A (100)-oriented surface of orthorhombic Cu2SiSeTe2 (space group Cmc21) (12.2 Å thin film) was studied in WC, where its theoretical E_g equals 0.63 eV.
Within LDA, tetragonal SrIr2In2 (space group I4/mmm) (remark: doubtful: it includes the strain energy of another functional's geometry) is found to have a heat of formation of -0.25 eV atom⁻¹.
Neutral Y(W) in orthorhombic Y3WO7 (space group C2221) (44-atom cell, μ_i = μ_i(pure element)) was studied in WC (remark: doubtful: it includes the strain energy of another functional's geometry), where its E_form equals -5.16 eV.
Ag(Fe) in cubic FeSi (space group Pm-3m) (Ag doping level: 6.25%) was studied in r2SCAN (remark: doubtful), where its mean density of states in a window of roughly ±0.4 eV centred on E_F equals 0.399 states/eV per atom.
Sb(Ge) in tetragonal Pt2Ge (space group I4/mmm) (substituted fraction x = 1/8) was studied in PBEsol, where its mean density of states in a window of roughly ±0.4 eV centred on E_F equals 0.279 states/eV per atom.
Mg4La4N4SO3 (space group Cm) was studied in HSE06, where its theoretical E_g equals 1.87 eV.
The (111) surface of Sc6In2N (space group Fm-3m) (5.1 Å film) was studied in PBEsol, where its γ_surf equals 1.37 J m-2.
Within PBEsol, tetragonal Ta2Nb2Ru (space group I4/mmm) is found to have a volume per atom of 16.6 Å³ per atom.
Within r2SCAN, Pt5Ag6 (space group C2/m) is found to have a theoretical E_g of 0.00 eV.
In experiments on CaSnO3 (Pnma), the ionisation energy is 8.305 eV (film, 12 nm, in situ UPS). Within TM, a (10-11)-oriented surface of rhombohedral CaSnO3 (space group R-3) (13.6 Å thin film) is found to have an ionization potential of 5.05 eV.
Within PBEsol, orthorhombic ZrWGe (space group Pnma) is found to have a mean density of states in a window of roughly ±0.4 eV centred on E_F of 0.419 states/eV per atom, a Hill shear modulus of 101.3 GPa, a modulus of elasticity (Hill average) of 258.6 GPa, a ν_H of 0.276, a polycrystalline longitudinal sound velocity of 5.394 km/s and a polycrystalline shear wave velocity of 3.002 km/s.
monoclinic Fe3CoPt2Ni6 (space group Pm) was studied in r2SCAN, where its heat of formation equals -0.14 eV atom⁻¹.
Within r2SCAN+D3(BJ), monoclinic MgSnAt4 (space group C2/m) is found to have a m_h* (harmonic average over directions) of 0.520 m_0.
tetragonal VIr was studied in r2SCAN, where its mean density of states in a window of roughly ±0.4 eV centred on E_F equals 1.016 states/eV per atom.
Within r2SCAN, Zr5Te6 (space group P-3m1) is found to have a cell parameter a of 11.82 Å and a c lattice constant of 7.150 Å.
Na(Pb) (site 2 of 7) in triclinic Pb7SnSe3Te5 (space group P1) (substituted fraction x = 1/14) was studied in rev-vdW-DF2 (remark: doubtful: it includes the strain energy of another functional's geometry), where its ΔE_sub equals -0.41 eV.